Benchmark for SrMo2O5(SeO3)2 (P-1)

### Volume
| source | value | notes |
|---|---|---|
| r2SCAN+rVV10 | 14.48 Å³/atom | calculated |
| HSE06 | 16.02 Å³/atom | calculated |
| measured | 14.75 Å³/atom | 200 K, diffraction |